Computed values

| Crystal | Symmetry | Case | Functional | Result | experiment |
|---|---|---|---|---|---|
| CoPt4 | I4/mmm, no. 139 | FM state | DFT (LDA) | net magnetization 0.50 μ_B/atom | - |
| Cd2Be5S7 | R3m, no. 160 | - | DFT-PBEsol | enthalpy of formation -0.84 eV/atom | - |
| rock-salt YTe | Fm-3m | - | DFT-r2SCAN | density ρ 6.135 g/cm³; mean NN distance 3.083 Å; lattice parameter a 6.166 Å; ⟨d_NN⟩ (Te site, 6-fold coordination) 3.083 Å | a = 6.093 Å |
| Pd2Ni2GeSi | P4mm, no. 99 | - | rSCAN | theoretical energy band gap 0.00 eV | - |